Q: What does r2SCAN meta-GGA give for the aluminum gallium zinc oxide AlGaZnO<sub>4</sub> (space group R3m, No. 160)?
A: The density is 5.220 g/cm³, the mean distance to the nearest neighbour is 1.922 Å, the lattice constant a is 3.113 Å, the lattice constant c is 25.70 Å and the mean distance from the Al site to its 6 nearest neighbours is 2.015 Å.

Q: What does r²SCAN+D3(BJ) give for TiSe<sub>2</sub>Br<sub>2</sub> (space group C2/m, No. 12)?
A: The volume is 25.4 Å³ per atom.

Task: estimate the DFT (PBEsol) result for Hg<sub>3</sub>Zn<sub>3</sub>S<sub>4</sub>Te<sub>2</sub> (space group Cm, No. 8).
Answer: shear modulus (Hill average) 19.94 GPa, Young's modulus (Hill average) 53.60 GPa, highest zone-centre vibration of the computed cell 302.9 cm⁻¹, Poisson's ratio (Hill average) 0.344, longitudinal speed of sound in a polycrystal 3.577 km/s and transverse speed of sound in a polycrystal 1.746 km/s

In experiments on InCl (P213), the volume is 29.56 Å³/atom (diffraction).
Q: What does r2SCAN meta-GGA give for the indium chloride InCl (space group P6<sub>3</sub>/mmc, No. 194)?
A: The volume is 39.9 Å³ per atom.

Q: What does r²SCAN+D4 give for ferruccite (NaBF<sub>4</sub>) (space group Cmcm, No. 63) (under 4.5 GPa)?
A: The calculated smallest direct gap is 10.03 eV.

Task: estimate the HSE06 hybrid DFT result for MgScNO (space group P4/mmm, No. 123).
Answer: calculated band gap 1.98 eV

Task: estimate the r2SCAN meta-GGA result for the sodium yttrium silver selenide NaY<sub>2</sub>AgSe<sub>4</sub> (space group P2/m, No. 10) (under 3 GPa).
Answer: static dielectric constant 16.1

Task: estimate the DFT (PBEsol) result for the Al-Zr-Sn compound AlZr<sub>6</sub>Sn (space group P-6m2, No. 187) (fixed MgZr<sub>6</sub>Sn cell).
Answer: mean distance to the nearest neighbour 3.081 Å and mean distance from the Al site to its 12 nearest neighbours 3.116 Å

Experiment gives unstrained CuGaO2 (R-3m) a band gap of 2.55 eV (powder, optical absorption).
Task: estimate the r²SCAN50 result for delafossite CuGaO2 (space group R-3m) (-0.5% biaxial strain in the (10-10) plane).
Answer: calculated band gap 5.89 eV

Q: What does r2SCAN meta-GGA give for Sb<sub>2</sub>Al<sub>3</sub>P<sub>5</sub> (space group I-4m2, No. 119) (under 3 GPa) (remark: without LO-TO splitting)?
A: The highest zone-center phonon is 475 cm⁻¹.

Q: What does r2SCAN meta-GGA give for CaTlSbBr3Cl3 (space group P1)?
A: The hole mass (harmonic mean over directions) is 1.691 m_e, the highest zone-centre vibration of the computed cell is 238.5 cm⁻¹ and the energy of mixing from CaTlSbCl6 and CaTlSbBr6 in the P312 structure is -0.832 meV/atom.

Q: What does r2SCAN meta-GGA give for TaRhNiMn (space group I-4m2)?
A: The magnetic moment is 0.00 μB per atom.

As measured, unstrained SnTe (phase not stated) has a band gap of 0.3 eV (4.2 K, direct, band order inverted at L).
Q: What does HSE06 hybrid DFT give for the tin telluride SnTe (space group R-3m, No. 166) (ε<sub>biax</sub> = +1.5% in the (0001) plane)?
A: The calculated band gap is 0.00 eV.

Task: estimate the r2SCAN meta-GGA result for ordered BaSe<sub>2.5</sub>S<sub>0.5</sub> (space group C2, No. 5).
Answer: mean distance from S to its nearest neighbour 2.238 Å and mean distance from Se to its nearest neighbour 2.318 Å

Q: What does DFT (PBEsol) give for Ti<sub>2</sub>CGe (space group R3m, No. 160)?
A: The volume is 13.0 Å³ per atom.

Experimentally, unstrained Si3N4 (cubic spinel, Fd-3m) has a band gap of 4.8 eV (powder, soft X-ray absorption and emission spectroscopy).
Task: estimate the DD-RSH-CAM result for beta-Si3N4 (space group P63/m) (+2.25% shear strain between [0001] and [1-100]).
Answer: calculated smallest direct gap 7.233 eV